DFT results

1. Cs₂LiMnH₆ [P3̄m1]: r²SCAN cell volume per atom 16.4 Å³/atom
2. Cs2TlSrBr5 [P21]: r²SCAN cell volume per atom 38.8 Å³/atom
3. ScNb2B4 [Immm]: r²SCAN cell volume per atom 10.7 Å³/atom
4. cubic perovskite CsYbF3 [Pm-3m]: r²SCAN cell volume per atom 19.4 Å³/atom
5. potassium tetrachlorochromate(II) [Cmce]: r²SCAN cell volume per atom 27.4 Å³/atom
6. NiTa2O6 [P42/mnm]: GGA-PBE cell volume per atom 11.6 Å³/atom; vs expt.: volume 11.33 Å³/atom (diffraction)
7. LiMn₃O₄ [Cmmm]: r²SCAN cell volume per atom 9.9 Å³/atom
8. platinous bromide [C2/m]: HSE06+D3 cell volume per atom 26.5 Å³/atom
9. Sn₃WO₆ [C2/c]: r2SCAN+rVV10 cell volume per atom 16.2 Å³/atom
10. Mn₃OsO₆ [P1]: r2SCAN+U cell volume per atom 11.1 Å³/atom
11. PdSiBr₇ [P1̄]: r²SCAN cell volume per atom 33.5 Å³/atom
12. Na₂C₂O₄(CO₃) [P1̄]: r²SCAN cell volume per atom 13.9 Å³/atom
13. trichlorotriazine [C2/c]: r2SCAN+rVV10 cell volume per atom 16.9 Å³/atom; vs expt.: C3N3Cl3 (Pmmn): volume 21.63 Å³/atom (diffraction)
14. K₂Li₂Ge [P3̄m1]: r²SCAN cell volume per atom 36.4 Å³/atom
15. VMo4AlB2 [I4/mcm]: r²SCAN cell volume per atom 12.5 Å³/atom
16. CsTlY₂Te₄ [P2/m]: r2SCAN+rVV10 cell volume per atom 36.7 Å³/atom